Calculated properties

formula  symmetry  case  experiment  method  volume [Å³/atom]
YBO3 (yttrium borate)  Pnma  at 3 GPa  YBO3 (Cmcm) at ambient pressure: volume = 10.89 Å³/atom (diffraction)  MACE-MPA-0 (machine-learned potential)  11
LaZn3PAs2  P-6m2  -  -  PET-MAD-S 1.6 (machine-learned potential)  28
Au2HgSiTe4  I-42m  -  -  WC  31
BaCaRe2H18  P-3m1  +3.6% uniaxial strain along [0001]  -  PET-OMat-S (machine-learned potential)  10
CdZn2O3  P3m1  -1% biaxial strain in the (0001) plane  -  MACE-MPA-0 (machine-learned potential)  14
LaOCl (lanthanum oxychloride)  P4/nmm  -  volume = 19.47 Å³/atom (293 K, diffraction)  SevenNet-0 (machine-learned potential)  20
ZrGeTe  P4/nmm  -  volume = 21.42 Å³/atom (diffraction)  DFT (LDA)  21
hcp aluminum  -  at 4.5 GPa  Al (Fm-3m) at ambient pressure: volume = 16.41 Å³/atom (diffraction)  DFT (PBEsol)  16
ordered Ge0.5Si2.5N4  Pm  +0.75% biaxial strain in the (001) plane  -  GFN1-xTB (tight binding)  12
Au3In2  P-3m1  +1.2% biaxial strain in the (0001) plane  -  PET-MAD-S 1.6 (machine-learned potential)  22
HfTa3O8  Immm  -  -  DFT (PBE)  12
Ni6BSi2  P-62m  +0.8% uniaxial strain along [0001]  unstrained Ni6BSi2 (P-62m): volume = 10.38 Å³/atom (diffraction)  DFT (PBEsol)  10
PbTiO3 (PTO)  R3m  -2% uniaxial strain along [0001]  unstrained PbTiO3 (P4mm): volume = 12.67 Å³/atom (158 K, diffraction)  MACE-MPA-0 (machine-learned potential)  13
bcc gold  -  -  Au (Fm-3m): volume = 16.96 Å³/atom (diffraction)  DFT (PBE)  18
W2MoS6  P3m1  -1.5% biaxial strain in the (0001) plane  -  DFT (LDA)  17
NiPt2  Fm-3m  -  -  DFT (PBE)  16
PtAu  P-6m2  +0.75% biaxial strain in the (0001) plane  -  PET-OMAD-S (machine-learned potential)  16
ordered Ge0.125Si0.875  Cm  -  -  SevenNet-l3i5 (machine-learned potential)  21
CuSbPCl  P3m1  -  -  PBE+D3(BJ)  20
B-tantala  -  at 2 GPa  Ta2O5 (Pmmm) at ambient pressure: volume = 12.73 Å³/atom (diffraction)  DFT (PBEsol)  12
MoN (molybdenum mononitride)  P63/mmc  -  MoN (P63mc): volume = 10.01 Å³/atom (diffraction)  DFT (PBEsol)  10
In2AlAs2Sb  P3m1  at 2 GPa  -  PET-MAD-S 1.6 (machine-learned potential)  28
ScPb2SbO6  Imm2  -  -  DFT (PBE)  14
Pt2Ni2GeSi3  Pm  -  -  WC  14